NbMoS4 (space group Pm) was studied in PBE+D3(BJ), where its cell volume per atom equals 17.6 Å³/atom.
When La2O3 (Ia-3) is measured, the volume is 18.62 Å³/atom (diffraction). hexagonal La₂O₃ was studied in MACE-MPA-0 (machine-learned potential), where its cell volume per atom equals 16.5 Å³/atom.
Within PBE, Al₃As₂Sb (space group #156) (ε_biax = -3% in the (112̄0) plane) is found to have an out-of-plane strain ε_⊥ for the (112̄0) orientation of 2.020 %.
Within PET-MAD-S 1.6 (machine-learned potential), Sn₃Si₂C₃ (space group #6) is found to have a formation energy per atom of 0.59 eV per atom.
Na₂AgBi₃S₆ (space group #12) (ε_biax = -1% in the (001) plane) was studied in PET-MAD-S 1.6 (machine-learned potential), where its cell volume per atom equals 23.2 Å³/atom.
AuPd₃Sn₄ (space group #12) was studied in PET-OMat-S (machine-learned potential), where its formation energy per atom equals -0.43 eV per atom.
MgCdGa₄O₈ (space group #216) was studied in PBEsol (remark: without LO-TO splitting), where its highest optical phonon frequency at Γ equals 731 1/cm.
Within PBE, HfSnTiN₃ (space group #156) is found to have a formation energy per atom of -1.01 eV per atom.
TaMoSe₄ (space group #187) was studied in PBE+D3(BJ), where its cell volume per atom equals 20.6 Å³/atom.
Within r2SCAN, TaV2CN2 (space group Amm2) (-1.6% biaxial strain in the (001) plane) is found to have an electronic DOS in a window of about ±0.2 eV centered on the Fermi energy of 0.569 states/eV per atom, an energy difference ΔE with respect to the unstrained lattice of 12.36 meV/atom and a direction-averaged in-plane stress σ_ip (positive for tension) of -13.06 GPa.
Within PET-OMat-S (machine-learned potential), Na₄Ca₂CS₂ (space group #123) is found to have a cell volume per atom of 23.1 Å³/atom.
Experiment gives unstrained PtSn4 (Ccce) a volume of 23.39 Å³/atom (diffraction). Within AM05, PtSn₄ (space group #68) (ε_biax = +1.5% in the (001) plane) is found to have a cell volume per atom of 23.8 Å³/atom.
Within PBE, TaMnZnAl₉ (space group #187) is found to have an electronic DOS in a window of about ±0.4 eV centered on the Fermi energy of 0.473 states/eV per atom, a spin polarization near the Fermi level of -15.64 % and a largest local spin magnetic moment μ_spin of 1.857 μB.
Within PBE+U, VO (space group #166) (uniaxial strain ∥ [0001]: +1%, transverse dimensions constant) is found to have a largest local spin magnetic moment μ_spin of 2.519 μB, an energy difference ΔE with respect to the unstrained lattice of 0.578 meV/atom and a uniaxial stress σ (positive in tension) of 2.105 GPa.
Measurements on TaP (I41md) find a highest zone-centre phonon of 411 cm⁻¹ (single crystal, Raman at room temperature). TaP (space group P-6m2) was studied in PBE (remark: without LO-TO splitting), where its highest optical phonon frequency at Γ equals 361 1/cm.
Experiment gives MgTa2O6 (P42/mnm) at ambient pressure a refractive index of 2.18 (along c, direct focusing in a polarizing microscope). MgTa2O6 (space group P42/mnm) (at 12 GPa) was studied in PBEsol, where its lowest Γ-point phonon frequency excluding acoustic modes (imaginary reported as negative) equals 39.64 1/cm, its relative permittivity ε_r (electronic contribution, averaged over directions) equals 5.174, its orientationally averaged refractive index in the long-wavelength limit equals 2.275 and its n_e − n_o equals 0.111.
In experiments on ZnGeN2 (Pna21) at ambient pressure, the volume is 11.40 Å³/atom (diffraction). ZnGeN₂ (space group #160) (under an applied pressure of 5 GPa) was studied in vdW-DF-cx, where its cell volume per atom equals 11.5 Å³/atom.
Cu₂In₂S₃Se (space group #5) was studied in SevenNet-l3i5 (machine-learned potential), where its lowest Γ-point phonon frequency excluding acoustic modes (imaginary reported as negative) equals 59.14 1/cm.
As measured, TiO2 (P42/mnm) has a formation enthalpy of -943.9 kJ/mol (298 K, CODATA review of thermochemical data). Within PBE, TiO2 (space group C2221) is found to have a formation energy per atom of -3.03 eV per atom.
Pb2SnS4 (space group Ama2) was studied in PET-MAD-S 1.6 (machine-learned potential), where its cell volume per atom equals 27.0 Å³/atom.
Within r2SCAN, ScInAl₂O₆ (space group #8) (remark: doubtful: it includes the strain energy of another functional's geometry) is found to have a formation energy per atom of -3.09 eV per atom.
Within PBE, LiTaO₃ (space group #15) (under biaxial strain of -3% in the (100) plane, other dimensions fixed) is found to have an effective mass of electrons of 1.94 mₑ.
In experiments on unstrained BaTiO3 (cubic perovskite, Pm-3m), the bulk modulus is 200 GPa. Within r2SCAN+rVV10, BaTiO3 (space group Pm-3m) (on the lattice of SrTiO3) is found to have a bulk elastic modulus of 246 GPa.
Within r2SCAN, In₂Ga₂P₃As (space group #160) is found to have a cell volume per atom of 23.6 Å³/atom.